Simulation summary

Ti4CdAu (No. 123) (superlattice period 1 + 1) was studied in PET-OMAD-S (machine-learned potential), where its formation enthalpy equals -0.23 eV/atom.
Within HISS, NdHg (Pm-3m) (remark: doubtful: the run may have ended in a false, metastable or unconverged electronic or spin state) is found to have a volume per atom of 31.4 A^3/atom. In experiments on NdHg (Pm-3m), the volume is 26.98 Å³/atom (diffraction).